At the rev-vdW-DF2 level, Mo2SSe3 in Pmn21 (-2.4% biaxial strain in the (001) plane) shows a calculated band gap of 0.91 eV. According to MACE-MPA-0 (machine-learned potential), hexagonal La2O3 in P-3m1 (+0.75% uniaxial strain along [1-100]) has a cell volume per atom of 16.5 Å³ per atom. Measurements on unstrained La2O3 (Ia-3) find a volume of 18.62 Å³/atom (diffraction). At the DFT-LDA level, CrSb2 in Pnnm shows a cell volume per atom of 20.9 Å³ per atom. Experimentally, it has a volume of 22.59 Å³/atom (diffraction). According to r²SCAN, CoNi3Si8 in Cmmm has a DOS within ~0.4 eV of EF of 0.179 states/eV per atom. At the PET-OMat-S (machine-learned potential) level, a 2D form of As4SSe5 shows an E_f of -0.10 eV/atom. At the GGA-PBE level, trigonal HgCdSTe in P3m1, no. 156 (-1.5% isotropic strain within the (0001) plane) (remark: without LO-TO splitting) shows an ω_max(Γ) of 242 1/cm. According to GGA-PBE, α-cristobalite SiO2 in P41212 (-1.2% uniaxial strain along [100]) has a calculated lowest direct bandgap of 5.982 eV. In the lab, unstrained SiO2 (P42/mnm) shows an optical gap of 8.75 eV (single crystal, 290 K, optical absorption threshold). According to GW (G0W0 from LDA), TiO2 in P42/nmc (on the lattice of HfO2) has a calculated lowest direct bandgap of 3.257 eV. Measurements on unstrained TiO2 (anatase, I41/amd) find a smallest direct gap of 3.5 eV.